Simulation summary

1. Na₈SiS₆O₂₄ [P-3]: r2SCAN+rVV10 atomic volume 12.5 A^3/atom
2. Bi₅LaS₈ [Pm]: r2SCAN+rVV10 atomic volume 26.7 A^3/atom
3. Sc₂₉S₃₅ [R-3]: DFT-r2SCAN atomic volume 19.5 A^3/atom
4. Ga₃CdLa₄ [Cm]: DFT-r2SCAN atomic volume 29.1 A^3/atom
5. TaGa3 [P6/mmm]: DFT-r2SCAN atomic volume 15.9 A^3/atom [experiment: TaGa3 (I4/mmm): volume = 16.05 Å³/atom (diffraction)]
6. CdZn2Sn3N6 [I-42d]: r2SCAN+rVV10 atomic volume 14.0 A^3/atom
7. delafossite CuYO₂ [R-3m]: optB86b-vdW atomic volume 15.3 A^3/atom
8. Hf₂MnN₄ [P6₃/mmc]: DFT-r2SCAN atomic volume 11.4 A^3/atom